Task: estimate the hybrid DFT (HSE06) result for AlCsSi₄Te₁₀ in I-4, no. 82.
Answer: calculated minimum vertical gap between the valence and conduction bands 2.39 eV and calculated Eg (with SOC) 2.34 eV

Q: What does DFT (r2SCAN) give for NbAl₃₅N₃₆ in P3m1, no. 156?
A: The modulus of elasticity in shear is 126 GPa and the Young's modulus is 314 GPa.

Task: estimate the an estimate of Ce³⁺'s light (r2SCAN+U ΔSCF and a learned potential's force constants) result for Y₂Si₃O₃N₄ in P2₁, no. 4.
Answer: estimated Stokes shift of the Ce³⁺ emission 0.22 eV and estimated PL linewidth of each Ce(III) doublet component at T = 300 K 200 meV

Task: estimate the DFT (r2SCAN) result for HgSr₂₃Si₈O₄₀ in P4, no. 75.
Answer: magnetization M 0.0 Bohr magnetons per atom

Task: estimate the DFT-PBEsol result for Nd₅NSe₄ in C2/m, no. 12 (remark: 4f moments left out).
Answer: magnetization M 0.0 Bohr magnetons per atom

Task: estimate the DFT (r2SCAN) result for a Hᵢ center in Mo₄Hf₄C₇N in P6₃mc, no. 186.
Answer: Eb of one added H atom -1.95 eV, ΔV_rel(H_i) 2.9 Å3 and difference in total cell magnetic moment (with minus without one interstitial H atom) 0.00 μ_B

Task: estimate the DFT (r2SCAN) result for the (110) surface of Heusler GaTiNi₂ in Fm-3m, no. 225 (spin-unpolarized).
Answer: surface energy 1.9 J m⁻²

Task: estimate the DFT (r2SCAN) result for the (101) surface of Tl₃La₅ in I4/mcm, no. 140 (remark: on (101), next to La).
Answer: r2SCAN CH₄(g) dissociative chemisorption barrier 0.68 eV, DFT-r2SCAN reaction barrier for CH₄ dissociation from the adsorbed molecular precursor 0.87 eV, transition-state (TS) energy for CH₄ splitting at the r2SCAN level 0.68 eV and CH₄ dissociated-state energy with the fragments next to each other (r2SCAN meta-GGA) -0.71 eV

Task: estimate the hybrid DFT (HSE06) result for AgGaSi3H2Cl3 in C2/m.
Answer: calculated minimum vertical gap between the valence and conduction bands 2.24 eV

Task: estimate the DFT (r2SCAN) result for Zr₄Sc₄C₇ in I4/mmm, no. 139.
Answer: ΔHf -0.8 eV per atom

Q: What does r2SCAN+rVV10 give for Ga₂Rh₂CaLi₂ in R-3m, no. 166?
A: The bulk modulus B is 59 GPa.

Q: What does DFT (r2SCAN) give for a neutral V_O center in GaPd₂O₆ in P4₂/mnm, no. 136 (O-rich)?
A: The defect formation energy is 1.2 eV.

Task: estimate the DFT (r2SCAN) result for the (101) surface of Au3Zn in I4/mmm.
Answer: WF 4.9 eV

Task: estimate the DFT (r2SCAN) result for Co₂ZrSi₂ in Pbcm, no. 57.
Answer: ΔHf -0.6 eV per atom

Task: estimate the DFT (r2SCAN) result for the (010) surface of Na2Mo3Se4 in P-1.
Answer: ionisation energy 3.1 eV

Task: estimate the DFT (r2SCAN) result for Ti₂B in Fm-3m, no. 225.
Answer: modulus of elasticity in shear 62 GPa and Young's modulus 162 GPa

Task: estimate the DFT (r2SCAN) result for AuFe₂ in I4₁/amd, no. 141.
Answer: magnetization M 2.0 Bohr magnetons per atom

Task: estimate the DFT (r2SCAN) result for Nb₈Ag₇O₂₄ in R3, no. 146.
Answer: maximum local magnetic moment 0.12 μ_B, magnitude of the spin polarization at the Fermi level 90 % and FM stabilisation energy against the most favourable competing order 10 meV per magnetic atom

Task: estimate the DFT (r2SCAN) result for HfMgSe₃ in P6₃22, no. 182.
Answer: bulk modulus B 83 GPa

Q: What does r2SCAN+rVV10 give for BiTlO₃ in Pca2₁, no. 29?
A: The theoretical density is 9.57 g/cc, the E_compound − E_competing phases is 44 meV/atom and the E_coh per atom is 3.74 eV per atom.

Task: estimate the DFT (r2SCAN) result for a neutral O vacancy in ScAl(BO3)2 in R-3 (O-rich).
Answer: defect formation energy 7.0 eV

Q: What does DFT (r2SCAN) give for OsCeSi in P4/nmm, no. 129?
A: The modulus of elasticity in shear is 46 GPa and the Young's modulus is 118 GPa.

Task: estimate the DFT (r2SCAN) result for Ti₇O₆N₃ in P-31m, no. 162.
Answer: volume 10 A^3/atom

Task: estimate the DFT (r2SCAN) result for Sn₂CoPr in P2₁/m, no. 11.
Answer: ΔHf -0.5 eV per atom

Task: estimate the DFT (r2SCAN) result for the (11-1) surface of LuBa₂BO₂N₂ in C2/m, no. 12.
Answer: surface energy 0.9 J m⁻²

Task: estimate the r2SCAN+rVV10 result for InSn2Bi in Pmmn.
Answer: elongation of the equilibrium crystal shape 1.15, flatness of the Wulff construction 1.04, area fraction of the dominant facet family in the Wulff shape 26 %, average surface energy of the equilibrium crystal shape 0.56 J m⁻², ΔEf (5 nm particle) 0.173 eV per atom and equilibrium morphology sphericity 0.94

Task: estimate the RPBE result for the (111) surface of SnPtLu in F-43m, no. 216.
Answer: C adsorption energy (RPBE) 3.54 eV, DFT-RPBE CH₃ adsorption energy 0.44 eV and relative adsorption energy Ead(C) − Ead(CH₃) at the RPBE level 3.10 eV

Q: What does HSE06+D3 give for CsRbLiGaAs2 in Pbcm?
A: The magnetization M is 0.0 Bohr magnetons per atom.

Q: What does rev-vdW-DF2 give for GeAs₂Te₄ in P6₃mc, no. 186?
A: The volume is 28 A^3/atom.

As measured, SnTe (Fm-3m) has a shear modulus of 20.8 GPa (isotropic average of measured elastic constants) and a Young's modulus of 51.2 GPa (ultrasonic pulse echo).
Task: estimate the r2SCAN+rVV10 result for SnTe in Cmcm.
Answer: modulus of elasticity in shear 19 GPa and Young's modulus 47 GPa

Task: estimate the r2SCAN+U result for TiWP₃O₁₂ in R3c, no. 161.
Answer: theoretical density 3.71 g/cc and E_compound − E_competing phases 7 meV/atom

Q: What does r2SCAN+rVV10 give for SbO(AsO4) in P212121?
A: The ΔHf is -1.4 eV per atom.